- Bi1 In1 Na2 Te4 [P2/m, no. 10]: r2SCAN a 7.609 Å, lattice constant b 4.395 Å, cell parameter along the c axis 8.000 Å, crystallographic density Dx 5.757 g/cc, mean NN distance 3.098 Å, β (conventional cell) 108.4 °
- Be1 S4 Zn3 [P-43m, no. 215]: r2SCAN a 5.259 Å, crystallographic density Dx 3.806 g/cc, mean NN distance 2.213 Å, shortest Zn nearest-neighbor distance 2.324 Å
- Hg4 Pb1 S5 [Imm2, no. 44]: HSE06 a 4.235 Å, lattice constant b 21.86 Å, cell parameter along the c axis 5.978 Å, crystallographic density Dx 7.020 g/cc, mean NN distance 2.587 Å
- Bi2 Sn1 Zn1 [I-42d, no. 122], uniaxial strain ε = -1.5% along [001]: r2SCAN a 6.540 Å, cell parameter along the c axis 12.93 Å, crystallographic density Dx 7.233 g/cc, mean NN distance 2.774 Å, min. Zn–1NN distance 2.723 Å, first-shell Zn bond distance (max.) 2.723 Å
- C5 Mo4 W1 [P-6m2, no. 187]: PBEsol a 2.892 Å, cell parameter along the c axis 14.06 Å, crystallographic density Dx 10.23 g/cc, mean NN distance 2.182 Å
- Hf3Mn2Pd [P4/mmm]: r2SCAN a 3.196 Å, cell parameter along the c axis 9.601 Å, crystallographic density Dx 12.73 g/cc, mean NN distance 2.720 Å
- Mg2Zn3Se4Te [Imm2], at 2 GPa: r2SCAN a 4.091 Å, lattice constant b 4.112 Å, cell parameter along the c axis 29.11 Å, crystallographic density Dx 4.666 g/cc, mean NN distance 2.491 Å, min. Zn–1NN distance 2.450 Å
- beta-cristobalite SiO2 [I-42d], +1% uniaxial strain along [110]: r2SCAN a 4.994 Å, cell parameter along the c axis 7.311 Å, crystallographic density Dx 2.189 g/cc, mean NN distance 1.613 Å, min. Si–1NN distance 1.613 Å, first-shell Si bond distance (max.) 1.613 Å; vs experiment: unstrained SiO2 (hexagonal): density = 2650 kg/m³ (298 K); unstrained SiO2 (β-cristobalite, I-42d): a = 5.07, c = 7.17 Å
- Zn4InGaO7 [P63/mmc], +2% uniaxial strain along [1-100]: r2SCAN a 3.321 Å, cell parameter along the c axis 32.67 Å, crystallographic density Dx 6.026 g/cc, mean NN distance 1.969 Å, min. Zn–1NN distance 1.957 Å, first-shell Zn bond distance (max.) 1.999 Å; vs experiment: unstrained Zn4InGaO7 (P63/mmc): a = 3.285, c = 32.906 Å (single crystal, single-crystal XRD)
- Li2GeSe3 [Imm2]: HSE06 a 3.908 Å, lattice constant b 12.12 Å, cell parameter along the c axis 5.978 Å, crystallographic density Dx 3.794 g/cc, mean NN distance 2.394 Å, min. Se–1NN distance 2.303 Å
- Al1 Ga1 N2 [P4/nmm, no. 129]: r2SCAN a 2.921 Å, cell parameter along the c axis 8.288 Å, crystallographic density Dx 5.858 g/cc, mean NN distance 2.026 Å, min. Al–1NN distance 1.994 Å, first-shell Al bond distance (max.) 2.065 Å
- Cs1 F1 I1 [I4/mmm, no. 139]: HSE06 a 4.461 Å, cell parameter along the c axis 21.32 Å, crystallographic density Dx 4.366 g/cc, mean NN distance 2.717 Å